We ran GW (G0W0 from PBE) on rhombohedral GaAlO₃ [R3c, no. 161] and found that its calculated band gap is 6.16 eV. Experiment gives GaAlO3 (alloy, R-3c) a band gap of 6.45 eV (film, XPS energy-loss onset).
We ran LDA on monoclinic ZnN₂H₄S [P2₁, no. 4] and found that its hole mass (harmonic mean over directions) is 0.661 m_e.
We ran PBE on tetragonal W₃MoO₁₂ [P4, no. 75] (-1.5% equibiaxial strain in (001)) (remark: without LO-TO splitting) and found that its highest zone-center phonon is 1033 cm-1.
When cubic Mn₄N [Pm3̄m, no. 221] is calculated with r2SCAN, the magnetic moment is 2.82 μB/atom. In the lab, Mn4N (Pm-3m) shows a saturation moment per atom of 0.2 μB.